First-principles data

With PBEsol, we obtain for Ta substituting for Nb (site 1 of 2) in ZrNb2WN4 [P3m1] (1 in 8) a DOS within ~0.4 eV of EF of 0.314 states/eV per atom.
With AM05, we obtain for Li incorporated on the Zn sublattice in Ru2ZnAl3 [P4/mmm] (substitution level 1/4) (remark: doubtful) a DOS within ~0.4 eV of EF of 0.361 states/eV per atom.
With PBEsol, we obtain for SrAg2GaSn [Imm2] a lowest ω_opt(Γ) (< 0 if imaginary) of 58.40 cm⁻¹.
Calculations on a Mg3Sc4Cu(110) slab [P4/mmm] (11.5 Å thick film) with PBEsol yield an E_vac − EF of 3.55 eV.
With PBEsol, we obtain for Cu substituting for Pt (next to 2 Pt, 4 Si, 4 Ti and 2 Zr) in ZrTiPt2Si2 [Pmc21] (1 in 8) a substitution energy of 1.54 eV.
With PBEsol, we obtain for a neutral Nb self-interstitial in Fr2NbF6 [P-3m1] (periodic cell with 27 atoms) a DOS within ~0.4 eV of EF of 0.731 states/eV per atom.
Calculations on the (110) surface of CsCl-type LaAg [Pm-3m] (10.6 Å film) with HSE06 yield a computed E_gap of 0.00 eV. As measured, bulk LaAg (Pm-3m) has a band gap of 0 eV (a metal, no gap).
With PBEsol, we obtain for a (001) film of Ag4Cu (about 11 Å thick ({103} on the underlying tetragonal axes), with Zn for the outermost Ag) an E_vac − EF of 4.25 eV.
With LDA, we obtain for MnAu5Zn2 [Pbam] a DOS within ~0.4 eV of EF of 0.422 states/eV per atom, a spin polarization near the Fermi level of -25.24 % and a max. atomic spin moment ms of 3.853 Bohr magnetons.
Calculations on cubic perovskite BaFeO3 with LDA yield a DOS within ~0.4 eV of EF of 0.278 states/eV per atom, a spin polarization near the Fermi level of -22.85 % and a max. atomic spin moment ms of 2.823 Bohr magnetons.
With HSE06, we obtain for LaRhSn3 [I4mm] (remark: doubtful: it includes the strain energy of another functional's geometry) a formation energy of -0.79 eV atom⁻¹.
Calculations on a neutral Ti vacancy (site 1 of 2) in ordered Hf0.2Ti0.8S2 [P-3m1] (periodic cell with 45 atoms) with B3LYP yield a computed largest energy gap near the Fermi level of 1.296 eV and a computed gap between the highest occupied and lowest unoccupied levels of 1.296 eV.
Calculations on a neutral Ti-on-Ga antisite defect (next to 1 Hf and 8 Ti) in ordered Hf0.5Ti1.5Ga [Pmc2_1] (periodic cell with 24 atoms) with r2SCAN-L yield a DOS within ~0.4 eV of EF of 1.165 states/eV per atom.
With PET-OMat-S (machine-learned potential), we obtain for PtPd3Ag2 [P21/m] a V/N of 16.1 Å3/atom.
Calculations on Co4PdPt4Ni4 [I4/m] with PBEsol+DMFT yield a largest lasting magnetic moment of any d shell in the paramagnetic regime of 1.288 Bohr magnetons, a maximum instantaneous local moment of a d shell of 1.791 Bohr magnetons and a quasiparticle mass renormalization of 2.503.
Calculations on a (100) surface slab of Y4Al2O (thickness ≈ 11 Å, indices referred to the ordered cell, Sc substituted for the outermost Y) with HSE06 yield an E_vac − EF of 3.10 eV.
Calculations on a neutral Al-on-Ti antisite (3-fold site) in Ti2MoAlC2 [P63mc] (48-atom cell) with N12 yield a DOS within ~0.4 eV of EF of 0.363 states/eV per atom.
Calculations on the (100) surface of BaNiGe [Pnma] (11.7 Å film) with HSE06 yield a computed E_gap of 0.00 eV.
Calculations on a neutral F vacancy in NaBiF6 [R-3] (periodic cell with 32 atoms) with PBEsol (remark: doubtful: it relaxed to a cell whose proportions differ from the given one's by over 8%) yield a net μ_spin per cell of 1 Bohr magnetons and a max. atomic spin moment ms of 0.166 Bohr magnetons.
Calculations on a nanosheet of CuC3NH4I [P-1] (thickness 1 layer) with r2SCAN+D3(BJ) yield a cleavage energy Ecl of 0.23 J/m2.
Calculations on the (010) surface of La3Ga3Ge [Imm2] (6.6 Å film) with HSE06 (remark: doubtful: it includes the strain energy of another functional's geometry) yield a specific surface energy of 1.22 J/m2.
With PBEsol, we obtain for a neutral F self-interstitial in LiVF4 [Cmmm] (periodic cell with 24 atoms) a largest displacement of a host atom of 0.512 Å.
Calculations on a MoGaO3(110) slab [C2/c] (13.4 Å thick film) with PBEsol (remark: not the ground state) yield a specific surface energy of 0.48 J/m2.
With PET-OMAD-S (machine-learned potential), we obtain for Hf2Ti3Ge4 [P2_1/c] (remark: without LO-TO splitting) a highest-frequency Γ mode without LO–TO splitting of 314 cm⁻¹.